crystal, symmetry, system, method, remark, result, observed
lithium cobalt fluoride (LiCoF₄), P2₁/c, "neutral Li vacancy (V_Li), 36-atom simulation cell", r2SCAN+rVV10, not the ground state, net spin magnetisation per cell 15 μB; maximum local spin moment 2.974 μB, -
Sn₄Si₃GeO₁₆, Imm2, -, DFT (PBE), -, a 6.480 Å; unit-cell edge length b 6.506 Å; c-axis lattice parameter 11.96 Å, -
Bi₂O₂Te (bismuth oxytelluride), I4/mmm, "(101) surface plane, 11.4 Å thick film", DFT (PBEsol), -, computed minimum vertical band gap 0.689 eV, -
intermetallic CrAu₃(111) surface, Pm3̄m, 7.0 Å thick film, DFT (PBEsol), -, γ_surf 1.14 J m-2, -
Hf2ZrS2Se4, P3m1, -, DFT-LDA, -, computed width of the largest electronic gap close to E_F 0.295 eV; computed energy gap between occupied and unoccupied states 0.295 eV, -
white tin (elemental tin), -, "(101) surface plane, 22.7 Å thick film", DFT (PBE), -, density of states within about 0.2 eV of the Fermi energy 0.501 states/eV per atom, -
intermetallic SrAg₄Au, P6̄m2, -, DFT (PBE), -, "density of states within about 0.4 eV of the Fermi energy 0.372 states/eV per atom; energy of mixing ΔE_mix (reference states: SrAg₅ and SrAu₅, both in space group P6/mmm) -30.72 meV/atom", -
In₂NP(112̄0) surface, P3m1, 3.9 Å thick film, DFT (PBE), -, γ_surf 0.35 J m-2, -
FeSb₂ (iron diantimonide), Pnnm, "(010) surface plane, 12.9 Å thick film", r2SCAN meta-GGA, doubtful, work function Φ 4.78 eV, -
O3-type sodium thiochromite(112̄0) surface, -, 3.5 Å thick film, BLYP, doubtful: it includes the strain energy of another functional's geometry, γ_surf 0.36 J m-2, -
Mg₂STe(010) surface, Cm, 6.5 Å thick film, HSE06 hybrid DFT, -, computed minimum vertical band gap 3.253 eV, -
W2C, P-31m, "neutral B interstitial, 27-atom cell, W-rich", DFT (PBE), -, defect formation energy 0.95 eV, -
Si5CGe4, R3m, -, PET-OMAD-S (machine-learned potential), -, volume 18.9 Å³/atom, -
Pd₂Pt₂Se₆TeS, P1, -, PET-OMat-S (machine-learned potential), doubtful: it includes the strain energy of another functional's geometry, "energy of mixing ΔE_mix (reference states: PtPdSe₃S and PtPdSe₃Te, both in space group P21) 0.006 meV/atom", -
SnS₂ (stannic sulfide), I4̄2d, -, PET-MAD-S 1.6 (machine-learned potential), -, volume 28.2 Å³/atom, -
intermetallic MnZnPd₂, Pmmm, -, DFT (PBE), -, a 2.947 Å; unit-cell edge length b 3.435 Å; c-axis lattice parameter 5.815 Å; theoretical density 9.397 g/cm³; mean distance to the closest neighbouring atom 2.685 Å; shortest interatomic distance d_min 2.680 Å, -
Mg2BrCl3, C2/m, "sheet, 2 layers", HSE06 hybrid DFT, -, computed band gap 6.76 eV, -
intermetallic CrFeNiCu(110) surface, P4mm, 6.9 Å thick film, DFT (PBEsol), -, mean distance to the closest neighbouring atom 2.371 Å; height difference between the highest and lowest nuclei in the film 5.217 Å; shortest interatomic distance d_min 2.243 Å, -
InSb (indium monoantimonide), -, "neutral Sb on the In site (Sb_In), 32-atom host supercell, Sb-rich regime", DFT-LDA, doubtful: it includes the strain energy of another functional's geometry, defect formation energy 0.99 eV, -
Nb₂Si₃C₅, Imm2, -, AM05, -, density of states within about 0.4 eV of the Fermi energy 0.489 states/eV per atom, -
Zr₃C₂N(101̄0) surface, P3̄1m, 14.6 Å thick film, DFT (PBE), doubtful: it includes the strain energy of another functional's geometry, γ_surf 2.83 J m-2, -
Ag₂CO₃ (disilver carbonate), P6₃/mmc, -, PBEsol+D3, -, formation enthalpy -0.66 eV/atom, "Ag2CO3 (monoclinic, P21/m): formation enthalpy = -506 kJ/mol, or -0.874 eV/atom (298 K)"
Sn₂Si₃Ge₅C₁₀, C2, -, r2SCAN meta-GGA, -, "hole effective mass (harmonic mean over directions) 0.409 m0; energy of mixing ΔE_mix (reference states: SnSi₄C₅ and SnGe₄C₅, both in space group I4̄m2) 9.510 meV/atom", -
HfO₂ (hafnium dioxide), P4₂/nmc, "(100) surface plane, 9.0 Å thick film", DFT (PBE), -, γ_surf 1.43 J m-2, -
indium gallium phosphide (In₂GaP₃), Imm2, "neutral Ga vacancy (V_Ga), vs. pure elements, 30 atoms/cell", DFT (PBEsol), -, defect formation energy 4.28 eV, -
NbSF₂, P4/mmm, "Ta dopant on a Nb site (Ta_Nb), substituted fraction x = 1/8", DFT (PBEsol), -, substitution energy E_sub -0.01 eV, -
SnSiO₄(100) surface, P4̄2₁m, 4.5 Å thick film, MACE-MPA-0 (machine-learned potential), -, γ_surf 0.33 J m-2, -
2H-tungsten(IV) telluride, -, -, r2SCAN+rVV10, -, computed minimum vertical band gap 1.089 eV, -
α-nickel sulphide, P6₃/mmc, "Au dopant on a Ni site (Au_Ni), 8.33% Au doping", DFT (PBEsol), -, density of states within about 0.4 eV of the Fermi energy 0.700 states/eV per atom, -
barium molybdenum sulfide (BaMo₆S₈), R3̄, -, r2SCAN meta-GGA, "doubtful: the average over energy may be far from the value at the Fermi level itself, and can even change the other way", density of states within about 0.4 eV of the Fermi energy 0.460 states/eV per atom, -
tungsten molybdenum sulfide (WMoS₄), P6̄m2, -, HSE06@PBE, -, computed width of the largest electronic gap close to E_F 1.341 eV; computed energy gap between occupied and unoccupied states 1.341 eV, "WMoS4 (alloy, P63/mmc): band gap = 1.4 eV (photoluminescence at ambient conditions)"
ScLuSi₂O₇, C2, "neutral O vacancy (V_O) (site 1 of 4), vs. pure elements, 33 atoms/cell", DFT (PBE), doubtful: it includes the strain energy of another functional's geometry, defect formation energy 5.87 eV, -